TaWN (P4/nmm) / DFT-r2SCAN / shear modulus μ 191 GPa / E-modulus 484 GPa
NbCrO4 (P2/c, No. 13) / DFT-r2SCAN / shear modulus μ 55 GPa / E-modulus 148 GPa; vs measured: NbCrO4 (alloy, P42/mnm): shear modulus = 100 GPa, Young's modulus = 253 GPa
IrOsGeP3 (010) (Pm, No. 6) / DFT-r2SCAN / surface energy σ 1.7 J/m²
Ag4Mg8Ca (112) (I4/mmm, No. 139) / DFT-r2SCAN / electron work function 3.7 eV
Au5Gd3O12 (P-1, No. 2) / HSE06, on the structure from r2SCAN, of the electrons alone, at long wavelengths / birefringence Δn calculated with HSE06 0.195 / index of refraction calculated with HSE06 2.340
Al2SrGe2As2 (01-18) (R-3m, No. 166) / r2SCAN+rVV10 / surface energy σ 1.0 J/m²
ReLi4O5 (I4/m, No. 87) / DFT-r2SCAN / total magnetic moment per atom 0.0 μ_B/atom
CuNd2O4 (Cmce, No. 64) / r2SCAN+U (remark: 4f levels left out) / computed VBM–CBM gap 1.7 eV
W2Gd3P3N12 (Ia-3d, No. 230) / DFT-r2SCAN / E_f -1.0 eV atom⁻¹
RhPdAl2 (Fm-3m) / DFT-PBEsol / volume 14 A^3/atom
SrCs2SiSe4 (P21/c, No. 14) / DFT-HSE06 / computed VBM–CBM gap 3.7 eV
Cr4C3N (Pmm2), (102) surface, no spin / DFT-r2SCAN / surface energy σ 3.6 J/m²
Ti2MnO6 (010) (Pnnm, No. 58) / DFT-r2SCAN / surface energy σ 1.1 J/m²
AuCe2P2O (P-1, No. 2) / DFT-r2SCAN (remark: without scattering by spins) / r2SCAN phonon thermal conductivity in the a direction at 300 K from Boltzmann transport theory 4.34 W/(m K) / BTE-calculated b-direction phonon thermal conductivity κph at 300 K in r2SCAN 2.57 W/(m K) / lattice thermal conductivity along the c axis at 300 K (BTE, r2SCAN) 2.05 W/(m K) / isotopically pure average lattice thermal conductivity at 300 K (r2SCAN, BTE) 2.89 W/(m K) / lattice thermal conductivity along the most conductive direction at 300 K (BTE, r2SCAN) 4.36 W/(m K)
IrAlSi6 (R-3m), (10-14) surface / DFT-r2SCAN / surface energy σ 1.4 J/m²
AlGaN2 (Pmc21, No. 26), temperature: 300, bands: hse06, carriers: holes, doping: 19 / strained cells' levels (r2SCAN, without spin-orbit coupling) / hole deformation potential 3.3 eV
In4ZnHgIr2 (P42/m, No. 84) / DFT-HSE06 / total magnetic moment per atom 0.0 μ_B/atom
HfZr5N8 (R-3m), carriers: electrons, per-atom: 0.1 / DFT-r2SCAN / SC transition temperature (r2SCAN, electron-doped, 0.1 e⁻/atom) 11.1 K / Tc (anisotropic, r2SCAN, 0.1 e⁻/atom doping) 16.1 K / r2SCAN λep at 0.1 e⁻/atom doping 0.65 / r2SCAN logarithmically averaged phonon energy ħω_log with 0.1 added electrons per atom 36.7 meV
Zn13Na (Fm-3c, No. 226) / DFT-r2SCAN / total magnetic moment per atom 0.0 μ_B/atom
TaCrO4 (P2/m, No. 10) / r2SCAN+U / E_f -2.8 eV atom⁻¹
Ga3Si6P3N16 (P1, No. 1) / DFT-r2SCAN / volume 11 A^3/atom
MgAs2O4 (P42/mbc, No. 135), start: r²SCAN, carriers: holes / G0W0@r2SCAN, with spin-orbit coupling where it matters, at 300 K / DOS mass of holes mdh from G0W0 quasiparticle bands 4.59 mₑ
Hg7Se2 (P-4m2) / r2SCAN+rVV10 / hyperbolic bandwidth 0.00 eV / CIE 1976 a,b chroma 2 / lightness L* 78 / a* (CIE 1976 L*a*b*) 0.00 / color coordinate b* 2 / lowest principal plasma energy 2.50 eV
Tl2OsPr5 (Pbam, No. 55) / DFT-r2SCAN / shear modulus μ 20 GPa / E-modulus 53 GPa